Simulation summary

HfW2NbSi4 in Pm | TM | density of states within about 0.2 eV of the Fermi level: 0.408 states/eV per atom
AlZnTa2 in I4/mmm, with the lattice vectors of Ta2AuAl | DFT-HSE06 | density of states within about 0.2 eV of the Fermi level: 0.384 states/eV per atom
Tl2Zn in I4/mcm | DFT-PBEsol | density of states within about 0.2 eV of the Fermi level: 0.434 states/eV per atom
Ti6N2O in P-31m | DFT-r2SCAN | density of states within about 0.2 eV of the Fermi level: 0.751 states/eV per atom
AgO in P42/mmc | WC | density of states within about 0.2 eV of the Fermi level: 0.441 states/eV per atom | mean Fermi velocity: 3.584 10⁵ m/s
CuC2N2S2 in C2/m | DFT-r2SCAN | density of states within about 0.2 eV of the Fermi level: 0.134 states/eV per atom | spin polarisation near the Fermi level: -99.46 % | largest spin moment on one atom: 0.537 μB; vs experiment: CuC2N2S2 (triclinic chain structure, P-1): ordered moment 0.3 μB (for Cu, 1.4 K, powder neutron diffraction)
InCuTi4C2 in P-6m2 | HSE03 | density of states within about 0.2 eV of the Fermi level: 0.612 states/eV per atom
Hf2VMo2 in R-3m, +2.4% uniaxial strain along [11-20] | vdW-DF3-opt2 | density of states within about 0.2 eV of the Fermi level: 1.124 states/eV per atom
InGeSb in P6_3mc | OFR2 | density of states within about 0.2 eV of the Fermi level: 0.425 states/eV per atom
Nb6IrAl in Pm-3 | DFT-HSE06 | density of states within about 0.2 eV of the Fermi level: 0.668 states/eV per atom | shear modulus (Hill average): 101.4 GPa | Young's modulus (Hill average): 261.9 GPa | elastic constant C11: 399.2 GPa | elastic constant C12: 114.6 GPa | elastic constant C44: 80.59 GPa
AlZr2N in R3m, with the lattice vectors of Zr2GaN | DFT (LDA) | density of states within about 0.2 eV of the Fermi level: 0.415 states/eV per atom | mean Fermi velocity: 4.336 10⁵ m/s
PbSnGe2 in Pmc2_1, under biaxial strain of +1.6% in the (001) plane | DFT-r2SCAN | density of states within about 0.2 eV of the Fermi level: 0.069 states/eV per atom | energy relative to the unstrained cell: 5.320 meV/atom | mean in-plane stress, positive in tension: 1.727 GPa